Computed values

According to HSE06, a (110) slab of lithium gallium oxide LiGaO₂ (I4̄2d) (film 6.3 angstroms in thickness) has a calculated smallest direct gap of 4.426 eV. Experimentally, bulk LiGaO2 (Pna21) has a band gap of 5.6 eV (powder, optical band gap). According to PBEsol+DMFT, W substituting for Ni in L12 Ni3Sn (Pm-3m) (1 in 24) has a largest lasting moment of a d shell in the paramagnet of 0.119 μB and a largest instantaneous moment of a d shell of 1.004 μB. According to r²SCAN, selenium-site phosphorus in Y₆Te₃Se₂ (C2/m) (1 of 6 replaced) has a density of states within about 0.4 eV of the Fermi level of 0.567 states/eV per atom. According to HSE06, the hafnium tantalum carbide HfTaC₂ (P4/nmm) has a calculated band gap of 0.00 eV. At the r²SCAN level, a neutral Al vacancy (site 6 of 9) in Ni2Ag2Cu2Al9 (P3m1) (45-atom cell, from the pure elements) shows a formation energy of 1.63 eV. According to HSE06, Hf5Zn2Al (Fmmm) has a calculated band gap of 0.00 eV. According to PBEsol, the (100) surface of HfTa2Ge2 (P4/mbm) (3.5 Å film) has a density of states within about 0.2 eV of the Fermi level of 1.321 states/eV per atom. According to BLYP, the (111) surface of Ti2Rh6B (Fm-3m) (9.0 Å film) has a calculated band gap of 0.00 eV. According to r²SCAN, Hg substituting for Cd (site 3 of 5) in Cd5ZnS5Te (P3m1) (1 in 20) has a substitution energy of 1.22 eV. According to PBEsol, the (112̄0) NaGeP surface (P6₃mc) (film 7.2 angstroms in thickness) has a surface energy of 0.75 J/m². At the MS-PBEl level, a neutral gallium vacancy (site 1 of 2) in intermetallic CaGa₄ (P1̄) (25 atoms per supercell) shows a density of states within about 0.4 eV of the Fermi level of 0.271 states/eV per atom. According to PBEsol+SOC, the (101) surface of Co2ZnAl3 (P4/mmm) (5.5 Å film) has a magnetic moment of 0.12 μB per atom.